Computed values

We ran PBE+D3(BJ) on BiSbTe₃ (space group Cm, no. 8) (at 2 GPa) and found that its volume per atom is 30.1 Å³ per atom.
We ran PET-MAD-S 1.6 (machine-learned potential) on cubic K₂SnCl₆ (+0.75% biaxial strain in the (001) plane) and found that its volume per atom is 28.0 Å³ per atom. Experiment gives unstrained K2SnCl6 (Fm-3m) a volume of 27.64 Å³/atom (diffraction).
We ran DFT (r2SCAN) on rutile-type RuO₂ and found that its volume per atom is 10.4 Å³ per atom. Experimentally, it has a volume of 10.46 Å³/atom (diffraction).
We ran PET-MAD-S 1.6 (machine-learned potential) on α-Mg (at 1 GPa) and found that its volume per atom is 22.2 Å³ per atom. Experimentally, Mg (P63/mmc) at ambient pressure has a volume of 23.79 Å³/atom (diffraction).